Calculations on LiH [Fm-3m, cubic] with PBEsol0 yield a calculated direct gap E_g,dir of 3.899 eV. Calculations on CuPt-ordered In0.5Al0.5P with GLLB-SC yield a calculated direct gap E_g,dir of 2.809 eV. As measured, In0.5Al0.5P (alloy, F-43m) has a smallest direct gap of 2.69 eV (film, 5 K). Calculations on matlockite (PbFCl) with HSE06@PBE yield a calculated direct gap E_g,dir of 4.527 eV. As measured, it has an optical gap of 4.59 eV (single crystal, transmission edge). Calculations on ordered In0.5Al0.5N [Pmc21, orthorhombic] with HSE06@PBE yield a calculated direct gap E_g,dir of 2.336 eV. In experiments on In0.5Al0.5N (alloy, wurtzite, P63mc), the optical gap is 2.56 eV (film, sputtered on sapphire, degenerate n-type 10^20-10^21 cm-3, Burstein-Moss shifted). With HSE06, we obtain for BiSbSeTe2 [C2/m, monoclinic] (+3% biaxial strain in the (100) plane, other dimensions held) (remark: doubtful: the gap is so narrow that the bands may be crossed or inverted) a calculated direct gap E_g,dir of 0.103 eV. With PBE0@PBE, we obtain for Al2InN3 [Cmc21, orthorhombic] (+2% biaxial strain in the (001) plane, other dimensions held) a calculated direct gap E_g,dir of 3.798 eV. Calculations on ZrAl2BaO6 [R32, rhombohedral] with HSE06@PBE yield a calculated direct gap E_g,dir of 5.052 eV. Calculations on YInAlGaO6 [R3] (-0.5% biaxial strain in the (0001) plane) with HSE06@PBE yield a calculated direct gap E_g,dir of 4.675 eV. With HSEsol, we obtain for KRbAu2 [Fm-3m] a calculated direct gap E_g,dir of 1.795 eV. Calculations on S [P3221, trigonal] with PBE yield a calculated direct gap E_g,dir of 2.065 eV. With LDA, we obtain for ordered Sc0.75In0.25N [C2/m, monoclinic] a calculated direct gap E_g,dir of 1.385 eV. Calculations on B20 RuSi (at 6 GPa) with r²SCAN yield a calculated direct gap E_g,dir of 0.409 eV. As measured, RuSi (P213) at ambient pressure has a band gap of 0.26 eV (electrical transport). Calculations on TiSiO4 [F-43m, cubic] with HSE06+D3(BJ) yield a calculated direct gap E_g,dir of 6.123 eV. Calculations on GaInY2O6 [P-6m2, hexagonal] with mBJ yield a calculated direct gap E_g,dir of 4.266 eV. With PBE+D3(BJ), we obtain for TiSn2S5Se [P3m1] (+0.75% uniaxial strain along [0001]) (remark: doubtful: the gap is so narrow that the bands may be crossed or inverted) a calculated direct gap E_g,dir of 0.269 eV. Calculations on 2H-SiC [P63mc, hexagonal] (+1.5% biaxial strain in the (0001) plane) with GW (G0W0 from LDA) yield a calculated direct gap E_g,dir of 4.795 eV. When unstrained SiC (3C, F-43m) is measured, the smallest direct gap is 6.0 eV (298 K).